{"formula": "LiO8", "sg": "No. 12", "xc": "LDA", "density of states within about 0.2 eV of the Fermi energy [states/eV per atom]": 0.261}
{"formula": "SrTiO3 (STO)", "sg": "No. 148", "case": "+1.5% biaxial strain parallel to (10-10)", "lab value": "unstrained SrTiO3 (Pm-3m): volume = 11.85 Å³/atom (diffraction)", "xc": "r²SCAN", "average volume per atom [Å^3/atom]": 13.5}
{"formula": "Ge8SSe6Te", "sg": "Cmmm", "xc": "PBEsol", "G_Hill [GPa]": 47.48, "VRH Young's modulus [GPa]": 114.5, "Poisson's ratio (Voigt–Reuss–Hill average)": 0.206, "aggregate compressional wave velocity VP [km/s]": 4.699, "shear sound speed (polycrystalline) [km/s]": 2.859, "θD from elastic constants [K]": 337.1}
{"formula": "Ta2MoN3", "sg": "No. 155", "case": "uniaxial [0001] strain of +2%, laterally clamped", "xc": "HISS", "lowest optical-branch frequency at the BZ center (negative for an imaginary mode) [cm-1]": 165.9}
{"formula": "CdHg3Te4", "sg": "No. 121", "case": "applied [001]–[110] shear of +6.75%", "xc": "PET-OMat-S (machine-learned potential)", "lowest optical-branch frequency at the BZ center (negative for an imaginary mode) [cm-1]": 19.32}
{"formula": "NaAgS", "sg": "No. 216", "xc": "PBEsol", "compression modulus [GPa]": 50}
{"formula": "HfNbW2C4", "sg": "No. 65", "case": "using the HfNbTi2C4 cell parameters", "xc": "r²SCAN", "average distance from each atom to its closest neighbor [Å]": 2.216, "W-site bond length averaged over the 6 nearest neighbours [Å]": 2.228}
{"formula": "Ca2NbN3", "sg": "No. 15", "xc": "HSEsol", "electron band mass [m₀]": 0.50}
{"formula": "BaSrCa2P2O", "sg": "No. 107", "xc": "HSE06", "ΔEf [eV atom⁻¹]": -1.78}
{"formula": "TiCrC2", "sg": "No. 160", "xc": "LDA", "remark": "doubtful: it includes the strain energy of another functional's geometry", "ΔEf [eV atom⁻¹]": -0.45}
{"formula": "TiTaRe2", "sg": "No. 47", "xc": "PBEsol+DMFT", "largest lasting magnetic moment of any d shell in the paramagnetic regime [μB]": 0.000, "largest instantaneous d-shell moment m_inst [μB]": 1.585, "mass enhancement factor": 1.034}
{"formula": "Hf2SiGe", "sg": "No. 38", "xc": "r²SCAN", "ρ(300 K) [μΩ-cm]": 18.2}
{"formula": "Pd2CuSn4", "sg": "No. 166", "xc": "r²SCAN", "remark": "without LO-TO splitting", "top zone-centre optical mode [cm-1]": 214}
{"formula": "CdHgZn2Te4", "sg": "No. 8", "case": "uniaxial [100] strain of +2%, laterally clamped", "xc": "r²SCAN", "lowest optical-branch frequency at the BZ center (negative for an imaginary mode) [cm-1]": 25.59}
{"formula": "RhPb2", "sg": "I4/mcm", "xc": "PBEsol+DMFT", "largest lasting magnetic moment of any d shell in the paramagnetic regime [μB]": 0.069, "largest instantaneous d-shell moment m_inst [μB]": 1.162, "mass enhancement factor": 1.084}
{"formula": "Hf2N2O", "sg": "No. 12", "xc": "PBEsol0", "remark": "without LO-TO splitting", "top zone-centre optical mode [cm-1]": 709}
{"formula": "Mg3HgS4", "sg": "No. 215", "case": "-1.5% strain applied along the [001] axis", "xc": "DD-r²SCANH", "calculated bandgap energy [eV]": 3.51}
{"formula": "SrMg2Ag3", "sg": "No. 191", "xc": "TM", "density of states within about 0.2 eV of the Fermi energy [states/eV per atom]": 0.405}
{"formula": "La3CSb", "sg": "No. 221", "xc": "PET-MAD-S 1.6 (machine-learned potential)", "G_Hill [GPa]": 37.57, "VRH Young's modulus [GPa]": 94.04, "C11 [GPa]": 122.0, "C12 [GPa]": 33.57, "C44 [GPa]": 33.69, "Poisson's ratio (Voigt–Reuss–Hill average)": 0.251}
{"formula": "BaAuSi2Ge", "sg": "No. 107", "xc": "HSE06", "average volume per atom [Å^3/atom]": 21.3}
{"formula": "4H-zinc sulphide", "lab value": "a = 3.82, c = 12.48 Å (4H); ZnS (phase not stated): density = 4.05 g/cm³", "xc": "PBEsol", "unit cell dimension a [Å]": 3.787, "c-axis lattice parameter [Å]": 12.40, "mass per unit volume [g/cm3]": 4.204, "average distance from each atom to its closest neighbor [Å]": 2.320, "shortest S–neighbor distance in the first coordination shell [Å]": 2.319, "maximum first-shell S–neighbour separation r_max [Å]": 2.325}
{"formula": "AlB2P2As", "sg": "No. 119", "case": "+1.5% biaxial strain parallel to (100)", "xc": "PET-OMat-S (machine-learned potential)", "κl,avg (300 K) [W/mK]": 105.3, "κL (⊥ c, 300 K) [W/mK]": 125.7, "average lattice thermal conductivity of the isotopically pure crystal at 300 K [W/mK]": 107.2}
{"formula": "YScTe", "sg": "No. 129", "xc": "HSE12", "calculated bandgap energy [eV]": 0.00}
{"formula": "Al4AsSb3", "sg": "No. 156", "case": "-1.5% strain applied along the [0001] axis", "xc": "r²SCAN", "lowest optical-branch frequency at the BZ center (negative for an imaginary mode) [cm-1]": 43.56, "κl,avg (300 K) [W/mK]": 33.31, "κL (⊥ c, 300 K) [W/mK]": 36.63, "lattice thermal conductivity κL along c at 300 K [W/mK]": 26.65, "average lattice thermal conductivity of the isotopically pure crystal at 300 K [W/mK]": 34.03}
{"formula": "FeV2S6", "sg": "No. 12", "xc": "r²SCAN+D3(BJ)", "density of states within about 0.2 eV of the Fermi energy [states/eV per atom]": 0.309}
{"formula": "GdYIr3Ga", "sg": "No. 160", "case": "P = 8 GPa", "xc": "PBEsol", "remark": "without LO-TO splitting", "top zone-centre optical mode [cm-1]": 305}
{"formula": "TlInSeCl6", "sg": "I-4", "case": "-2.4% uniaxial strain along [001], other dimensions held", "xc": "evGW@r²SCAN", "calculated Eg^dir [eV]": 4.517}
{"formula": "SnBr2 (stannous bromide)", "sg": "No. 12", "case": "using the SnCl2 cell parameters", "lab value": "unstrained SnBr2 (Pnma): band gap = 3.5 eV (single crystal, 300 K, optical absorption)", "xc": "HSE06", "calculated Eg^dir [eV]": 2.260}
{"formula": "Ti5MoCo4", "sg": "No. 123", "case": "-0.75% biaxial strain parallel to (110)", "xc": "r²SCAN+rVV10", "density of states within about 0.2 eV of the Fermi energy [states/eV per atom]": 0.952, "E_strained − E_unstrained [meV per atom]": 1.216, "direction-averaged in-plane stress σip (positive for tension) [GPa]": -2.150}
{"formula": "monoclinic indium vanadate", "sg": "No. 12", "xc": "HSE06", "calculated bandgap energy [eV]": 4.53}
{"formula": "ZnAl2SeTe3", "sg": "No. 1", "xc": "HISS+SOC", "average volume per atom [Å^3/atom]": 29.0}
{"formula": "Sr2Cu2ZnO2Se2", "sg": "No. 139", "xc": "PBEsol", "lowest optical-branch frequency at the BZ center (negative for an imaginary mode) [cm-1]": 42.64}